Calculated properties

Within HSE06@PBE, wurtzite CdS [P63mc] is found to have a calculated E_gap of 2.1 eV. In the lab, it shows a band gap of 2.45 eV (wurtzite).
LaTaO4 [Cmc21] (+3% biaxial strain in the (001) plane) was studied in DFT (PBE), where its strain-induced change in total energy equals 16.29 meV per atom and its avg. in-plane stress (+ = tension) equals 6.281 GPa.
Mg2CdZn3O6 [Cm] (-0.75% uniaxial strain along [001]) was studied in r2SCAN meta-GGA, where its strain-induced change in total energy equals 0.231 meV per atom and its σ_uniaxial (tensile > 0) equals -0.781 GPa.
Within CHGNet 0.3.0 (machine-learned potential), monoclinic TiHfSi2 [P21/m] (+3.38% shear strain between [010] and [100]) is found to have a strain-induced change in total energy of 2.360 meV per atom and a shear stress of 1.352 GPa.
rhombohedral NbTaLi2O6 [R3] (+0.75% biaxial strain in the (0001) plane) was studied in DFT (PBE), where its directional harmonic mean hole mass ⟨1/m_h*⟩⁻¹ equals 1.950 m_0, its strain-induced change in total energy equals 0.621 meV per atom and its avg. in-plane stress (+ = tension) equals 1.581 GPa.
Within r2SCAN meta-GGA, monoclinic In8P3As5 [Pm] (Pm order with 54% unlike pairs) is found to have a volume of 27 Å^3/atom.
hexagonal VAlO4 [P63mc] (on the lattice of AlPO4) was studied in HSE03, where its calculated smallest direct gap equals 5.220 eV.
Within DFT (PBEsol), monoclinic PdFeAs2Se2 [P21] (at 7.5 GPa) is found to have a lattice parameter a of 5.754 Å, a b of 5.751 Å, a c lattice constant of 5.771 Å, a mass density of 8.174 g/cm3, a nearest-neighbor distance averaged over all atoms of 2.318 Å and a minimum first-shell distance around Fe of 2.266 Å.
Within PET-OMAD-S (machine-learned potential), rhombohedral Ga3AlO6 [R3] (+1% biaxial strain in the (0001) plane) is found to have a strain-induced change in total energy of 2.720 meV per atom and an avg. in-plane stress (+ = tension) of 4.469 GPa.
In3GaTeSe3 [Cm] (+1% uniaxial strain along [001]) was studied in PBE+D3(BJ), where its strain-induced change in total energy equals 0.426 meV per atom and its σ_uniaxial (tensile > 0) equals 0.543 GPa.
Within PBE+D3, wurtzite InN [P63mc] (remark: without LO-TO splitting) is found to have a maximum zone-center phonon frequency (no LO-TO splitting) of 542 cm⁻¹. Experimentally, InN (F-43m) has a highest zone-centre phonon of 457 cm⁻¹ (film, Raman scattering).
rhombohedral Al2BiLaO6 [R32] (-0.75% biaxial strain in the (0001) plane) was studied in DFT (PBE), where its directional harmonic mean hole mass ⟨1/m_h*⟩⁻¹ equals 1.950 m_0, its strain-induced change in total energy equals 1.821 meV per atom and its avg. in-plane stress (+ = tension) equals -3.184 GPa.